First-principles data

La6Sb3Se2S [C2/m]
functional: r²SCAN+rVV10
V/N: 30.9 Å3/atom

C3F4 [Pbcn]
functional: r²SCAN+rVV10
V/N: 11.3 Å3/atom
measured: C3F4 (P21/c): volume = 12.88 Å³/atom (100 K, diffraction)

Zr2Ir2Ge [C2/c]
functional: r2SCAN meta-GGA
V/N: 17.6 Å3/atom

HgMn4S8 [P-1]
functional: r²SCAN+rVV10
V/N: 20.5 Å3/atom